monoclinic TaNbO₅ (#6) (pressure: 12 GPa) was studied in PET-MAD-S 1.6+D3(BJ) (machine-learned potential), where its mean atomic volume equals 12 Å³/atom. When YS (Fm-3m) is measured, the volume is 20.65 Å³/atom (diffraction). rock-salt YS (#225) was studied in LDA, where its mean atomic volume equals 20 Å³/atom. trigonal Mg₂Cd₄S₃Se₃ (#156) (pressure: 6 GPa) was studied in r2SCAN, where its mean atomic volume equals 24 Å³/atom. tetragonal BaPbSn₂O₆ (#123) (-1.6% uniaxial deformation along [110]) was studied in PBEsol, where its mean atomic volume equals 14 Å³/atom. Measurements on WN (P-6m2) find a volume of 10.23 Å³/atom (diffraction). hexagonal WN (#194) was studied in LDA, where its mean atomic volume equals 10 Å³/atom. tetragonal TiNbCN (#123) was studied in SCAN, where its mean atomic volume equals 10 Å³/atom. trigonal FeCoNi (#156) (+1% uniaxial deformation along [0001]) was studied in MACE-MPA-0 (machine-learned potential), where its mean atomic volume equals 11 Å³/atom. orthorhombic SrCdS₂O₈ (#38) was studied in PBEsol+D3(BJ), where its mean atomic volume equals 13 Å³/atom. 2H-WTe₂ was studied in PBE+rVV10L, where its mean atomic volume equals 26 Å³/atom. trigonal InAl₂N₃ (#156) (+2% uniaxial deformation along [112̄0]) was studied in PBE, where its mean atomic volume equals 12 Å³/atom. cubic Ag₂NiSn (#225) (pressure: 3 GPa) was studied in r2SCAN+rVV10, where its mean atomic volume equals 16 Å³/atom. Within r2SCAN, orthorhombic TiTaSiGe (#47) ((001)-plane biaxial strain: -2%) is found to have a mean atomic volume of 15 Å³/atom. Within PBEsol, rhombohedral BaSrTi₂O₆ (#160) ((0001)-plane biaxial strain: -2%) is found to have a mean atomic volume of 12 Å³/atom. orthorhombic Y₂Al₃N₅ (#71) was studied in PET-MAD-S 1.6 (machine-learned potential), where its mean atomic volume equals 11 Å³/atom. In experiments on K2Te (Fm-3m), the volume is 46.50 Å³/atom (diffraction). K2Te (Fm-3m) was studied in LDA, where its mean atomic volume equals 41 Å³/atom. cubic CsOs₂O₆ (#227) ((001)-plane biaxial strain: -1.5%) was studied in r2SCAN, where its mean atomic volume equals 14 Å³/atom. Within PBEsol, orthorhombic SnTeO₄ (#65) (pressure: 10 GPa) is found to have a mean atomic volume of 13 Å³/atom. rhombohedral Mn₂Ni₄InGa (#166) (-2.4% uniaxial deformation along [11̄00]) was studied in PBEsol, where its mean atomic volume equals 12 Å³/atom. tetragonal TiNbCuAl₅ (#123) ((001)-plane biaxial strain: +1%) was studied in PET-MAD-S 1.6 (machine-learned potential), where its mean atomic volume equals 16 Å³/atom. Within vdW-DF, trigonal AlBN₂ (#164) is found to have a mean atomic volume of 13 Å³/atom. Experimentally, BaSnO3 (Pm-3m) has a volume of 13.87 Å³/atom (diffraction). Within PBEsol, cubic BaSnO₃ (#221) is found to have a mean atomic volume of 14 Å³/atom. Within MACE-MPA-0 (machine-learned potential), orthorhombic Mg₂CdPb (#25) ((100)-plane biaxial strain: -3%) is found to have a mean atomic volume of 24 Å³/atom. As measured, Ca2Ge (P63mc) has a volume of 31.39 Å³/atom (diffraction). Ca2Ge (Fm-3m) was studied in LDA, where its mean atomic volume equals 30 Å³/atom. Within PBE, hexagonal HfFePd (#190) is found to have a mean atomic volume of 17 Å³/atom. cubic Zr₂CN (#227) was studied in PET-OMAD-S (machine-learned potential), where its mean atomic volume equals 12 Å³/atom. In the lab, unstrained BN (P63/mmc) shows a volume of 9.04 Å³/atom (diffraction). Within rev-vdW-DF2, h-BN (P63/mmc) (+2.4% uniaxial strain along [1-100]) is found to have a mean atomic volume of 9 Å³/atom. hexagonal SiGe (#194) was studied in r2SCAN, where its mean atomic volume equals 18 Å³/atom. Within PET-OMat-S (machine-learned potential), rhombohedral Y₂AlN₃ (#146) is found to have a mean atomic volume of 15 Å³/atom. Within LDA, cubic Hf₃ZrN₄ (#221) is found to have a mean atomic volume of 11 Å³/atom. tetragonal SrBaHf₂O₆ (#123) was studied in SevenNet-l3i5 (machine-learned potential), where its mean atomic volume equals 15 Å³/atom. Measurements on PdSb2 (Pa-3) find a volume of 22.51 Å³/atom (diffraction). pyrite-type PdSb₂ was studied in PBEsol, where its mean atomic volume equals 23 Å³/atom. Within PET-OMat-S (machine-learned potential), Ga6N3P2As (P3m1) is found to have a mean atomic volume of 16 Å³/atom.